Calculated properties

Q: What does r2SCAN give for orthorhombic hafnium palladium nitride (Hf₃PdN) [Cmcm]?
A: The volume per atom is 16.4 Å3/atom.

Task: estimate the r2SCAN+rVV10 result for tetragonal titanium palladium silicide (TiPd₅Si) [P4/mmm].
Answer: volume per atom 14.8 Å3/atom

Q: What does r2SCAN+rVV10 give for Cd3Te2Se [Imm2]?
A: The volume per atom is 32.4 Å3/atom.

Q: What does PBEsol give for orthorhombic hafnium antimonide (Hf₅Sb₃) [Pnma]?
A: The volume per atom is 21.4 Å3/atom.

Q: What does LDA give for orthorhombic Ca₂InPN₄ [Pmn2₁]?
A: The volume per atom is 13.7 Å3/atom.

Task: estimate the r2SCAN+rVV10 result for cubic ordered HgTe₀.₇₅S₀.₂₅ [P4̄3m].
Answer: volume per atom 32.3 Å3/atom

Q: What does r2SCAN give for rhombohedral ordered Ga₀.₅Al₀.₅Sb [R3m]?
A: The volume per atom is 29.2 Å3/atom.

Task: estimate the r2SCAN result for orthorhombic yttrium cobalt aluminum carbide (Y₁₆Co₄Al₄₈C) [Imm2] (non-spin-polarized).
Answer: volume per atom 18.3 Å3/atom

Task: estimate the r2SCAN result for cubic iridium zinc silicide (Ir₂ZnSi) [Fm3̄m].
Answer: volume per atom 13.1 Å3/atom

Q: What does PBEsol give for monoclinic hafnium titanium carbide (HfTi₅C₅) [C2/m]?
A: The volume per atom is 11.3 Å3/atom.

Task: estimate the r2SCAN result for orthorhombic Mg₂Pd₂Ga intermetallic [Immm].
Answer: volume per atom 17.3 Å3/atom

Q: What does r2SCAN give for monoclinic sodium rhenium oxide (Na₂ReO₃) [C2/m]?
A: The volume per atom is 11.4 Å3/atom.

Q: What does r2SCAN+rVV10 give for rhombohedral ordered SrSe₀.₇₅S₀.₂₅ [R3̄m]?
A: The volume per atom is 29.6 Å3/atom.

Q: What does r2SCAN give for hexagonal Zr₂GeTe [P6₃/mmc] (non-spin-polarized)?
A: The volume per atom is 22.7 Å3/atom.

Q: What does r2SCAN give for orthorhombic Cu₃Al intermetallic [Pmmn]?
A: The volume per atom is 12.1 Å3/atom.

Q: What does LDA give for AlB2-type ZrB₂?
A: The volume per atom is 9.9 Å3/atom.
In the lab, ZrB2 (P6/mmm) shows a volume of 10.18 Å³/atom (diffraction).